DFT results

SrLaMnTaO6 in P21 / r²SCAN+U / maximum local magnetic moment: 4.22 μB / magnetization: 0.00 T / energetic preference for ferromagnetism over the lowest-lying alternative ordering: -4 meV per magnetic atom
LuTiO3 perovskite / r2SCAN / maximum local magnetic moment: 0.66 μB / magnetization: 0.21 T / energetic preference for ferromagnetism over the lowest-lying alternative ordering: 9 meV per magnetic atom
Cu2Mg13O16 in C2/m / r²SCANh (remark: the magnetic order is undecided) / maximum local magnetic moment: 1.06 μB / magnetization: 0.16 T / energetic preference for ferromagnetism over the lowest-lying alternative ordering: 0.0 meV per magnetic atom
Ta4Se9 in P3m1 / r²SCAN+rVV10 (remark: the magnetic order is undecided) / maximum local magnetic moment: 0.12 μB / magnetization: 0.02 T / absolute spin polarisation at the Fermi level: 35 %
double perovskite Ba2MnMoO6 / r²SCAN+U / maximum local magnetic moment: 4.22 μB / magnetization: 0.00 T / energetic preference for ferromagnetism over the lowest-lying alternative ordering: -12 meV per magnetic atom; vs experiment: ordered moment 3.87 μB (for Mn, 1.5 K, neutron powder diffraction)
Ni2RuWRe2O11F in P-1 / r2SCAN / maximum local magnetic moment: 1.61 μB / magnetization: 0.00 T / energetic preference for ferromagnetism over the lowest-lying alternative ordering: -17.3 meV per magnetic atom
La2BC in C2/m / r2SCAN (remark: the magnetic order is undecided) / maximum local magnetic moment: 0.04 μB / magnetization: 0.04 T / absolute spin polarisation at the Fermi level: 10 %
FeB in Pccn / r2SCAN / maximum local magnetic moment: 2.14 μB / magnetization: 1.34 T / absolute spin polarisation at the Fermi level: 31 % / energetic preference for ferromagnetism over the lowest-lying alternative ordering: 22 meV per magnetic atom; vs experiment: FeB (FeB type, Pnma): saturation moment per atom 0.56 μB (bulk magnetic measurements); FeB (Pnma): ordered moment 1.1 μB (for Fe, 4 K, magnetisation)
Ba3NiTa2O9 in P-3m1 / r²SCAN+U / maximum local magnetic moment: 1.74 μB / magnetization: 0.00 T / energetic preference for ferromagnetism over the lowest-lying alternative ordering: -1 meV per magnetic atom
UCo3Be2 in P6/mmm / r2SCAN / maximum local magnetic moment: 1.95 μB / magnetization: 0.01 T / absolute spin polarisation at the Fermi level: 38 %
Ta4CrSi3 in I4/mcm / r2SCAN / maximum local magnetic moment: 2.35 μB / magnetization: 0.00 T / absolute spin polarisation at the Fermi level: 0.00 % / energetic preference for ferromagnetism over the lowest-lying alternative ordering: -245 meV per magnetic atom
Ti3W in Fm-3m / r2SCAN / maximum local magnetic moment: 0.98 μB / magnetization: 0.38 T / absolute spin polarisation at the Fermi level: 16 % / energetic preference for ferromagnetism over the lowest-lying alternative ordering: 35 meV per magnetic atom
Ni2Pd in P2/m / r2SCAN / maximum local magnetic moment: 1.00 μB / magnetization: 0.64 T / absolute spin polarisation at the Fermi level: 65 % / energetic preference for ferromagnetism over the lowest-lying alternative ordering: 14 meV per magnetic atom
corundum-type V2O3 in R-3c / HSE06 (remark: the magnetic order is undecided) / maximum local magnetic moment: 1.48 μB / magnetization: 0.00 T / energetic preference for ferromagnetism over the lowest-lying alternative ordering: -26.5 meV per magnetic atom; vs experiment: ordered moment 1.2 μB (for V)
BaLaZr3Ru2SnSe in P4/nmm / r2SCAN / maximum local magnetic moment: 0.27 μB / magnetization: 0.00 T / absolute spin polarisation at the Fermi level: 0.00 % / energetic preference for ferromagnetism over the lowest-lying alternative ordering: -4 meV per magnetic atom
Mn2Ge3O8 in P4332 / HSE06 / maximum local magnetic moment: 4.07 μB / magnetization: 0.00 T / energetic preference for ferromagnetism over the lowest-lying alternative ordering: -29 meV per magnetic atom
RuW17S36 in Amm2 / r²SCAN+rVV10 / maximum local magnetic moment: 0.57 μB / magnetization: 0.00 T
Fe4SnSb3 in Amm2 / r2SCAN (remark: the magnetic order is undecided) / maximum local magnetic moment: 2.91 μB / magnetization: 0.75 T / absolute spin polarisation at the Fermi level: 13 % / energetic preference for ferromagnetism over the lowest-lying alternative ordering: 1 meV per magnetic atom
GdHf3Ti8O23Cl in P1 / r2SCAN (remark: the magnetic order is undecided) / maximum local magnetic moment: 6.81 μB / magnetization: 0.19 T
Cr5Ge3 in Cc / r2SCAN / maximum local magnetic moment: 3.28 μB / magnetization: 0.00 T / absolute spin polarisation at the Fermi level: 0.00 % / energetic preference for ferromagnetism over the lowest-lying alternative ordering: -128 meV per magnetic atom
CoSiN2 in I-42d / r²SCAN+rVV10 / maximum local magnetic moment: 2.18 μB / magnetization: 0.00 T / energetic preference for ferromagnetism over the lowest-lying alternative ordering: -202 meV per magnetic atom
Ni8Co3Mn3O16 in C2/m / r²SCAN+U / maximum local magnetic moment: 4.17 μB / magnetization: 0.47 T / energetic preference for ferromagnetism over the lowest-lying alternative ordering: -83 meV per magnetic atom
ErCoSi in Pnma / r2SCAN (remark: 4f moments left out) / maximum local magnetic moment: 0.96 μB / magnetization: 0.00 T / absolute spin polarisation at the Fermi level: 0.00 % / energetic preference for ferromagnetism over the lowest-lying alternative ordering: -26.6 meV per magnetic atom
Li11Ti6O18 in P21/m / r²SCAN+U (remark: the magnetic order is undecided) / maximum local magnetic moment: 0.10 μB / magnetization: 0.03 T / absolute spin polarisation at the Fermi level: 50 % / energetic preference for ferromagnetism over the lowest-lying alternative ordering: 1 meV per magnetic atom
ordered VSe0.75S0.25 in P-6m2 / r2SCAN / maximum local magnetic moment: 2.38 μB / magnetization: 0.00 T / energetic preference for ferromagnetism over the lowest-lying alternative ordering: -263 meV per magnetic atom
MnFe4Al in Pmma / r2SCAN / maximum local magnetic moment: 3.22 μB / magnetization: 0.00 T / absolute spin polarisation at the Fermi level: 0.00 % / energetic preference for ferromagnetism over the lowest-lying alternative ordering: -30 meV per magnetic atom
Pt2FeAl in P4/mmm / r2SCAN / maximum local magnetic moment: 3.22 μB / magnetization: 0.00 T / absolute spin polarisation at the Fermi level: 0.00 % / energetic preference for ferromagnetism over the lowest-lying alternative ordering: -80 meV per magnetic atom
MnNb17O18 in Pmmm / r2SCAN / maximum local magnetic moment: 3.57 μB / magnetization: 0.00 T / absolute spin polarisation at the Fermi level: 0.00 % / energetic preference for ferromagnetism over the lowest-lying alternative ordering: -28 meV per magnetic atom
UReB4 in P2/m / r2SCAN / maximum local magnetic moment: 1.57 μB / magnetization: 0.00 T / absolute spin polarisation at the Fermi level: 0.00 % / energetic preference for ferromagnetism over the lowest-lying alternative ordering: -25 meV per magnetic atom
KMnS2 in I-4m2 / r2SCAN / maximum local magnetic moment: 3.71 μB / magnetization: 0.50 T / absolute spin polarisation at the Fermi level: 100 % / energetic preference for ferromagnetism over the lowest-lying alternative ordering: 30 meV per magnetic atom
Mn3V2O8 in P4332 / r²SCAN+U / maximum local magnetic moment: 4.13 μB / magnetization: 0.00 T / energetic preference for ferromagnetism over the lowest-lying alternative ordering: -11 meV per magnetic atom; vs experiment: Mn3V2O8 (Cmce): ordered moment 4 μB (for Mn, 3.04 K, neutron powder diffraction)
ScTi3S6 in P-1 / r2SCAN / maximum local magnetic moment: 0.64 μB / magnetization: 0.00 T / absolute spin polarisation at the Fermi level: 0.00 % / energetic preference for ferromagnetism over the lowest-lying alternative ordering: -16 meV per magnetic atom